First-principles data

crystal	space group	system	functional	remark	result	expt.
orthorhombic Zr5Ge2Sb2	Cmce	-	r2SCAN+rVV10	-	least Grüneisen parameter of a zone-centre line above 50 cm⁻¹ -0.63; highest zone-centre line's Grüneisen parameter 1.39; highest Raman-active line's slope with pressure 3.77 cm⁻¹ per GPa; highest zone-centre line's slope with pressure 2.89 cm⁻¹ per GPa; highest vibration at Γ, without the longitudinal shift 246 cm⁻¹; bulk modulus under hydrostatic pressure 118 GPa	-
GdTl3	Pm-3m	-	DFT (r2SCAN)	-	formation energy -0.30 eV per atom	formation enthalpy -35.22 kcal/mol (AuCu3 type, 298 K, DTA)
hexagonal BaAs	P-62m	-	hybrid DFT (HSE06)	-	calculated least direct gap 1.11 eV	-
hexagonal Ni3Th7	P63mc	-	Meep, on r2SCAN	-	wire-grid extinction ratio at 365 nm 27.7 dB; wire-grid transmittance at 365 nm 69 %	-
Cu2InGaTe4	I-4	-	HSE06+D3	-	calculated band gap 1.42 eV	Cu2InGaTe4 (alloy, I-42d): band gap 1.27 eV (film, optical absorption)
monoclinic TiPb3O5	P21	-	DFT (r2SCAN)	-	lattice thermal conductivity in its best direction at 300 K by the Boltzmann equation in r2SCAN 1.29 W/(m K)	-
CdS	P63mc	-	DFT (r2SCAN)	-	volume 25.3 Å³ per atom	CdS (F-43m): volume 24.81 Å³/atom (diffraction)
Sr2Cu2ZrSe5	C2/m	gap: HSE06, wavelength: 589, thickness: 500	r2SCAN with independent particles and HSE06's gap, at long wavelengths	-	long-wave refractive index by independent particles 2.954; long-wave birefringence by independent particles 0.379	-
rhombohedral FeF3	R-3c	-	r2SCAN+U	-	magnetic moment 0.00 μB per atom	-
trigonal Pd2NaTe3	P-3m1	-	DFT (r2SCAN)	without spin-orbit coupling	calculated band gap 0.00 eV	-
HgTeO4	P2/c	-	Boltzmann equation in r2SCAN+rVV10	-	share of the lattice thermal conductivity that is tunnelling between modes at 300 K by the Boltzmann equation in r2SCAN 2.44 %; mean width of the phonons, as a share of their frequency, at 300 K by the Boltzmann equation in r2SCAN 1.48 %	-
Ba2HfTiO6	Fm-3m	-	HSE06, of the electrons alone, at long wavelengths	-	birefringence 0.000; refractive index 2.159	-
stolzite (WPbO4)	-	-	r2SCAN+rVV10	-	density 8.52 g/cm³; energy above competing phases -74 meV/atom; cohesive energy 5.92 eV/atom	density 8.24 g/cm³
orthorhombic SrGeSe2	Pmc21	-	strained cells' levels (r2SCAN, without spin-orbit coupling)	-	electrons' deformation potential 2.1 eV	-
hexagonal Mo3InSe3	P63/m	-	r2SCAN+rVV10	-	formation energy -0.50 eV per atom	-
monoclinic Pt3Sr3Si	C2/m	-	r2SCAN, from the optical spectrum	-	plasma energy of the free electrons 2.47 eV	-
orthorhombic Zn3K2SiAs4(010) surface	C222	-	DFT (r2SCAN)	-	ionization energy 1.96 eV	-
tetragonal GaZn2CuTe4	I-42m	-	Boltzmann equation in the hybrid HSE06	-	share of the lattice thermal conductivity that is tunnelling between modes at 300 K by the Boltzmann equation in HSE06 1.00 %; ratio of the best direction's lattice thermal conductivity to the worst's at 300 K by the Boltzmann equation in HSE06 1.05; lattice thermal conductivity in its worst direction at 300 K by the Boltzmann equation in HSE06 10.40 W/(m K); mean width of the phonons, as a share of their frequency, at 300 K by the Boltzmann equation in HSE06 1.10 %; mean lattice thermal conductivity at 300 K by the Boltzmann equation in HSE06 10.57 W/(m K); mean lattice thermal conductivity in HSE06 at 300 K in grains of 20 nm 2.19 W/(m K)	-
orthorhombic Sn5Cu6Y3	Immm	-	isotropic Eliashberg theory in r2SCAN	-	superconducting temperature by isotropic Eliashberg theory 0.0 K	-
LaBiO3	R3c	-	Boltzmann equation in r2SCAN+rVV10	-	share of the lattice thermal conductivity that is tunnelling between modes at 300 K by the Boltzmann equation in r2SCAN 14.90 %; ratio of the lattice thermal conductivity in r2SCAN with dispersion forces at 300 K in the best direction to that in the worst 1.08; lattice thermal conductivity in r2SCAN with dispersion forces at 300 K in the worst direction 2.60 W/(m K); mean width of the phonons, as a share of their frequency, in r2SCAN with dispersion forces at 300 K 4.3 %; mean lattice thermal conductivity at 300 K by the Boltzmann equation in r2SCAN 2.74 W/(m K)	-
tetragonal SnIn2Te	I-42d	-	DFT (r2SCAN)	-	magnetic moment 0.00 μB per atom	-
monoclinic ReZr5	C2/m	-	Meep, on r2SCAN	-	wire-grid extinction ratio at 193 nm 13.8 dB; wire-grid transmittance at 193 nm 32 %	-
tetragonal In3AgAs2S2	P-4m2	-	hybrid DFT (HSE06)	-	calculated band gap 0.68 eV	-
NbPt2	Immm	-	Eliashberg theory (on r2SCAN's linear response, with PBEsol's spin-orbit correction)	-	product of λ and the phonons' mean square energy in r2SCAN, with any correction for spin-orbit coupling 134 meV²; logarithmic mean energy of the phonons that couple 15.5 meV	-